First-principles data

NbMo [Pm-3m, No. 221]; PET-OMat-S (machine-learned potential); isotropic aggregate VP: 5.558 km/s; polycrystalline transverse sound velocity: 2.464 km/s; elastic Debye temperature θD: 322.5 K [expt.: Nb0.5Mo0.5 (alloy, bcc, Im-3m): Debye temperature = 380 K (calorimetric)]
AlSb [Cmcm], -3% uniaxial strain along [010]; PBEsol; average volume per atom: 22.6 Å3/atom [expt.: unstrained AlSb (F-43m): volume = 28.86 Å³/atom (diffraction)]
TlBiMo2O6 [Pmm2, No. 25]; r2SCAN; average volume per atom: 13.2 Å3/atom
RhAuPb4 [I422, No. 97], (001)-plane biaxial strain: -1%; PET-OMat-S (machine-learned potential); strain-induced change in total energy: 1.422 meV atom⁻¹; mean in-plane normal stress in the tension-positive convention: -0.948 GPa
HfMnIr2B2 [P-62m, No. 189]; PBE; maximum local spin moment: 2.070 Bohr magnetons
HfTiTe4 [Pc]; PBEsol; average volume per atom: 26.3 Å3/atom
CoPt2Si6 [Immm, No. 71]; PET-OMat-S (machine-learned potential); B0: 155 GPa
BaPbTiSnO6 [P42/mmc], -2.4% uniaxial strain along [001], other dimensions held; PBE; strain-induced change in total energy: 7.326 meV atom⁻¹; applied uniaxial stress (σ > 0 for tension): -7.133 GPa
Si3C5 [P-43m], -2.25% biaxial strain in the (001) plane; Tersoff (force field); average volume per atom: 8.9 Å3/atom
AlBN2 [R3m]; PET-MAD-S 1.6 (machine-learned potential); average volume per atom: 8.2 Å3/atom
HfNb4N5 [Immm, No. 71]; PBEsol; electronic density of states near the Fermi level (within about 0.2 eV): 0.346 states/eV per atom
CsRbSn2Cl6 [P4/mmm], at 2 GPa; PBEsol; average volume per atom: 31.1 Å3/atom